{"compound": "Mg2SiO4", "space_group": "I-42d", "measured": "Mg2SiO4 (Fd-3m): highest zone-centre phonon = 834 cm⁻¹ (Raman)", "method": "DFT (PBEsol)", "remark": "without LO-TO splitting", "highest optical phonon frequency at Γ [cm⁻¹]": 935}